Computed values

With AM05, we obtain for palladium silicide (space group #194) (at 20 GPa) a volume per atom of 12.7 Å^3/atom. As measured, Pd2Si (P-62m) at ambient pressure has a volume of 13.94 Å³/atom (diffraction).

With DFT-r2SCAN, we obtain for a sheet of ordered W0.5Mo0.5Te2 (remark: without LO-TO splitting) a maximum zone-center phonon frequency (no LO-TO splitting) of 284 cm-1.

With DFT-PBE, we obtain for a sheet of HfSnSe4 a nearest-neighbor distance averaged over all atoms of 2.706 Å, a thickness d from the bottommost to the topmost atom of 3.186 Å, a unit-cell parameter a of 3.778 Å, a unit-cell edge length b of 6.743 Å and an average nearest-neighbor distance at the 3-coordinate Se site of 2.727 Å.

Calculations on BiSb3SeTe5 (space group R3m) with PBE+D3(BJ) yield a volume per atom of 31.0 Å^3/atom.

Calculations on ordered Ge0.875Sn0.125 (space group #156) with DFT (LDA) (remark: doubtful: it includes the strain energy of another functional's geometry) yield a heat of formation of 0.04 eV/atom.

With r2SCAN+D3(BJ), we obtain for demicheleite-(Br) (BiSBr) (space group Pnma) (+2.25% uniaxial strain along [010]) an orientationally averaged effective hole mass (harmonic average) of 0.818 m0, a strain energy per atom of 2.138 meV per atom and a σ (uniaxial, tension positive) of 1.111 GPa.

Calculations on Fe2P-type barium chloride with DFT-r2SCAN yield an elastic stiffness constant C33 of 53.20 GPa and an elastic stiffness constant C44 of 17.80 GPa.

Calculations on ordered Hf0.75Zr0.25O2 (space group #215) with revPBE yield a heat of formation of -3.30 eV/atom.

Calculations on MnGe4Se2Te3 (space group #107) (+1% uniaxial strain along [001]) with DFT-PBE yield a σ (uniaxial, tension positive) of 0.673 GPa.

Calculations on B3PAs2 (space group #44) (+0.8% biaxial strain in the (100) plane) with GW (G0W0@PBE) yield a computed energy band gap of 1.75 eV.

Calculations on SiSn (space group R-3m) with DFT-PBEsol yield a volume per atom of 26.9 Å^3/atom.

With HSE06@PBE, we obtain for ordered In0.5Ga0.5S (space group #187) a computed energy band gap of 1.81 eV.

With PW91, we obtain for CaZn2Ga2 (space group #129) a heat of formation of -0.35 eV/atom.

With PET-OMAD-S (machine-learned potential), we obtain for niobium phosphide (space group #187) (-1.5% biaxial strain in the (10-10) plane) a softest optical mode frequency at q = 0 (negative if unstable) of 373.5 cm-1.

With PET-MAD-S 1.6 (machine-learned potential), we obtain for Sn3GeSi2N8 (space group #6) (+2% biaxial strain in the (001) plane, other dimensions held) a strain energy per atom of 11.78 meV per atom and a mean in-plane stress σ_∥ (positive = tensile) of 6.702 GPa.

With DFT (LDA), we obtain for molybdic oxide (space group #40) (remark: doubtful) a CBM effective mass of 0.88 m0.

Calculations on TiMoSSe3 (space group P3m1) (on the lattice of WMoSSe3) with optB88-vdW (remark: doubtful) yield a D(E) averaged from about 0.2 eV below to about 0.2 eV above E_F of 0.285 states/eV per atom.

With r2SCAN+SOC, we obtain for half-Heusler yttrium platinum antimonide (+2% biaxial strain in the (001) plane, other dimensions held) a softest optical mode frequency at q = 0 (negative if unstable) of 110.9 cm-1.

With DFT-PBE, we obtain for ScHfCu2 (space group #123) (+1% uniaxial strain along [100]) a volume per atom of 17.3 Å^3/atom.

Calculations on W3VS8 (space group #25) (+3.6% shear strain between [001] and [100]) with PBE+D3(BJ) yield a nearest-neighbor distance averaged over all atoms of 2.370 Å, a distance from vanadium to the closest atom in its first coordination shell of 2.328 Å and a first-shell V bond distance (max.) of 2.363 Å.

With PBE+D3(BJ), we obtain for ZrSSe (space group #156) a volume per atom of 23.1 Å^3/atom.

With DFT-PBEsol, we obtain for Cs2CoSe2 (space group #72) (remark: not the ground state) a max. atomic spin moment m_s of 2.128 Bohr magnetons.

With PET-OMat-S (machine-learned potential), we obtain for SnGe2Te3 (space group P4/mmm) (at 8 GPa) a volume per atom of 25.4 Å^3/atom.

With PET-OMAD-S (machine-learned potential), we obtain for Al4NPAs2 (space group #160) a softest optical mode frequency at q = 0 (negative if unstable) of 55.60 cm-1.

With DFT-PBEsol, we obtain for ordered Mg0.25Zn0.75O (space group #156) (-1% uniaxial strain along [0001]) a unit-cell parameter a of 3.262 Å, a lattice parameter c of 10.26 Å, a theoretical density of 4.996 g/cm^3, a nearest-neighbor distance averaged over all atoms of 1.972 Å, a distance from oxygen to the closest atom in its first coordination shell of 1.961 Å and a first-shell O bond distance (max.) of 1.985 Å.

With DFT-PBE, we obtain for Mg2ZnO3 (space group #71) (-1% biaxial strain in the (010) plane) a volume per atom of 9.7 Å^3/atom.

With DFT-HSE06, we obtain for ScSbSe2Te (space group #160) a computed energy band gap of 1.40 eV.

With DFT-PBEsol, we obtain for a sheet of thallium gallium sulfide (+2% biaxial strain in its plane) a strain energy per atom of 5.446 meV per atom and an avg. in-plane σ_2D (tension > 0) of 1.489 N/m.

Calculations on NbWV2Ge8 (space group #47) with PET-OMAD-S (machine-learned potential) (remark: without LO-TO splitting) yield a maximum zone-center phonon frequency (no LO-TO splitting) of 272 cm-1.

Calculations on Bi2FeScO6 (space group #123) with DFT-PBEsol yield a computed energy band gap of 0.00 eV.

With r2SCAN+rVV10, we obtain for a sheet of In4Te2SeS (-0.75% uniaxial strain along a shortest lattice vector) (remark: doubtful) an ionization potential of 5.54 eV.

With HSE06@PBE, we obtain for Cd2HgF6 (space group #71) (+2% biaxial strain in the (100) plane) a computed minimum vertical band gap of 3.971 eV.